First-principles data

rock salt YS; PBEsol; elastic Debye temperature 377.6 K; vs experiment: Debye temperature = 387 K (NaCl structure, from elastic constants, from measured elastic constants)
delafossite AlCuO<sub>2</sub> [No. 166]; PET-OMAD-S (machine-learned potential); elastic Debye temperature 599.1 K
TaNbC2 [P-6m2]; r²SCAN; elastic Debye temperature 488.0 K
Cs<sub>2</sub>HF [No. 123]; LDA; elastic Debye temperature 167.8 K; energy of mixing from CsF and CsH in the Fm-3m structure 19.58 meV/atom
BeCdSSe [No. 156]; LDA; elastic Debye temperature 299.8 K
NiAs-type CoAs; PBEsol; elastic Debye temperature 442.5 K; vs experiment: CoAs (orthorhombic MnP-type, Pnma): Debye temperature = 397 K (single crystal, calorimetric, heat capacity)
omega-phase Ti; AM05; elastic Debye temperature 478.5 K; vs experiment: Ti (hexagonal, P63/mmc): Debye temperature = 426 K (approximate)
Al<sub>2</sub>GaAs<sub>3</sub> [No. 156]; PET-OMAD-S (machine-learned potential); elastic Debye temperature 343.4 K
TaZrSi<sub>2</sub> [No. 123]; PBEsol; elastic Debye temperature 354.6 K
ZnCdS<sub>2</sub> [No. 115]; PBEsol; elastic Debye temperature 273.8 K
PbCaTe<sub>2</sub> [No. 123]; PBEsol; elastic Debye temperature 199.1 K
GaBP<sub>2</sub> [No. 115]; PBEsol; elastic Debye temperature 608.7 K